According to r2SCAN, CrKI3 [Pnma, #62] has a V/N of 36 Å³ per atom.
According to r2SCAN, Ru2ScPa [Fm-3m, #225] has a V/N of 18 Å³ per atom.
According to r2SCAN+rVV10, 2H-PbI2 [P-3m1, #164] has a V/N of 42 Å³ per atom. When it is measured, the volume is 41.79 Å³/atom (diffraction).
At the r2SCAN level, GaTlOs2Sc4 [I4/mmm, #139] shows a V/N of 19 Å³ per atom.
At the PBE level, SiN [Cmc21, #36] shows a V/N of 13 Å³ per atom.
According to r2SCAN, antifluorite Na2O has a V/N of 14 Å³ per atom. As measured, it has a volume of 14.25 Å³/atom (diffraction).
According to r2SCAN, Hf2K2O5 [Pnna, #52] has a V/N of 15 Å³ per atom.
At the PBE level, La2CaP2Cl2 [R-3m, #166] shows a V/N of 31 Å³ per atom.